## CuIn2PS2 (I-4m2)
rev-vdW-DF2 results
net magnetization: 0.00 μB per atom

## CoS2 (Pa-3)
r2SCAN results
net magnetization: 0.33 μB per atom
observed: net moment = 0.31 μB/atom (from the magnetisation, on a single crystal)

## dipotassium pentafluoroaluminate (P4/mmm, tetragonal)
r2SCAN results
net magnetization: 0.00 μB per atom

## Y2NiP2 (P63/mmc, hexagonal)
r2SCAN results
net magnetization: 0.00 μB per atom

## LaNb3O9 (C2/m, monoclinic)
HSE06 results
net magnetization: 0.00 μB per atom

## Mg6FeO8 (Fm-3m, cubic)
r2SCAN results
net magnetization: 0.27 μB per atom

## Li3LaBi2 (P-3m1, trigonal)
HSE06 results
net magnetization: 0.00 μB per atom

## BaAg2MnV2O8 (P-3)
r2SCAN+U results
remark: the magnetic order is undecided
net magnetization: 0.36 μB per atom